| Compound | Symmetry | Case | Theory | Remark | Result | measured |
|---|---|---|---|---|---|---|
| Co2 Pd1 Pt1 (100) surface | No. 129 | thickness t = 8.0 Å | GGA-PBEsol | - | D(E) averaged from about 0.2 eV below to about 0.2 eV above EF 1.177 states/eV per atom; DOS spin polarization near EF -63.49 %; maximum atom-resolved spin moment 2.021 μ_B | - |
| Sc2Au3Ag | P4mm | (110) surface, 9.9 Å film | HSE | doubtful: it includes the strain energy of another functional's geometry | E_surf 1.21 J m⁻² | - |
| Ag2 Mg1 Se4 Sn1 | No. 5 | - | HSE | - | electron band mass 0.14 m₀ | - |
| Ac1 H1 O2 (100) surface | No. 4 | thickness t = 12.7 Å | GGA-PBEsol | - | calculated bandgap energy 3.17 eV | - |
| gamma-gallium selenide | No. 160 | - | LAK | - | calculated largest eigenvalue gap in the neighborhood of the Fermi level 1.735 eV; calculated energy separation between the highest filled and lowest empty states 1.735 eV | band gap 2.0 eV |
| Ag8 Y1 | No. 139 | - | PET-MAD-S 1.6 (machine-learned potential) | - | G_Hill 26.27 GPa; VRH Young's modulus 71.40 GPa; elastic stiffness constant C11 123.5 GPa; elastic stiffness constant C12 51.45 GPa; elastic stiffness constant C13 74.78 GPa; elastic stiffness constant C33 113.0 GPa | - |
| Mo1 S6 V2 | No. 12 | 2D slab, 2 ML | vdW-DF2 | doubtful | D(E) averaged from about 0.2 eV below to about 0.2 eV above EF 0.400 states/eV per atom | - |
| Co2 Cu2 Ni3 | No. 8 | - | vdW-DF-C09 | - | D(E) averaged from about 0.4 eV below to about 0.4 eV above EF 1.101 states/eV per atom; DOS spin polarization near EF -60.46 %; maximum atom-resolved spin moment 1.575 μ_B | - |
| Na2MnSnSe4 | I-4 | neutral Na vacancy (site 1 of 2), 32-atom cell | r²SCAN | - | total spin magnetic moment of the cell 1 μ_B; maximum atom-resolved spin moment 4.444 μ_B | - |
| Au2 Cu3 | - | (001) slab, approximately 15 Å thick, with Li on the outermost Au sites | GGA-PBEsol | - | vacuum work function 2.99 eV | - |
| β-germanium nitride | No. 176 | Fe_Ge, site fraction 1/18 | r²SCAN | - | ΔE_sub 2.04 eV | - |
| SrInBi2 | P4/mmm | neutral Sr interstitial, 32-atom cell, from the pure elements | r²SCAN+SOC | doubtful: it includes the strain energy of another functional's geometry | E_f -0.23 eV | - |
| ordered Mg0.2Cd0.8O (110) surface | No. 139 | thickness t = 9.3 Å | LDA | - | electron affinity 4.89 eV | - |
| GeAs2Te4 | R-3m | V substituting for Ge, 1 in 4 | MACE-MPA-0 (machine-learned potential) | doubtful: it includes the strain energy of another functional's geometry | ΔE_sub 0.17 eV | - |
| La3 Ni1 Pt3 (100) surface | No. 44 | thickness t = 8.1 Å | HSE | - | vacuum work function 3.09 eV | - |
| Ge1 La1 P1 Ru2 | No. 107 | neutral V_Ru, vs. pure elements, 25 atoms/cell | r²SCAN-L | doubtful: it includes the strain energy of another functional's geometry | E_f 1.47 eV | - |
| Hf2Ti2Ni4SiGe3 | Cm | - | r²SCAN | - | orientationally averaged effective hole mass (harmonic average) 0.679 m₀; E_mix (ref. HfTiNi2Si2 and HfTiNi2Ge2, both R3m) 2.779 meV atom⁻¹ | - |
| ordered Sn0.125Ge0.625Si0.25 | No. 25 | Sb_Sn, site fraction 1/4 | GGA-PBEsol | - | ΔE_sub 0.67 eV | - |
| Ga5 Rh6 Sc1 (010) surface | No. 65 | thickness t = 6.4 Å | optB88-vdW | - | D(E) averaged from about 0.2 eV below to about 0.2 eV above EF 0.529 states/eV per atom | - |
| Cl6 La1 Rb3 | No. 148 | Ba_La, site fraction 1/4 | SOGGA | - | total spin magnetic moment of the cell 1.004 μ_B; maximum atom-resolved spin moment 0.094 μ_B | - |
| AuBi2F12 | P-1 | - | HISS+SOC | - | calculated bandgap energy 0.00 eV | - |
| Cl1 Hg1 Tl1 (100) surface | No. 129 | thickness t = 8.7 Å | r²SCAN+SOC | - | calculated min. direct gap 1.978 eV | - |
| Pt2 Rh1 Zn1 | No. 139 | - | PET-OMat-S (machine-learned potential) | - | K0 200 GPa | - |
| Al3 In4 N7 | No. 119 | Pb_In (site 1 of 2), 25% Pb doping | LDA | - | calculated energy separation between the highest filled and lowest empty states 0.000 eV | - |